Nb2O5 in I4/mmm by HSE06@PBE → computed smallest direct gap 2.898 eV; vs observed: Nb2O5 (orthorhombic T-phase, Pbam): band gap = 3.42 eV (powder, UV-vis spectroscopy)
Cu2NiAg in R3m by MACE-MPA-0 (machine-learned potential) → formation energy 0.1 eV per atom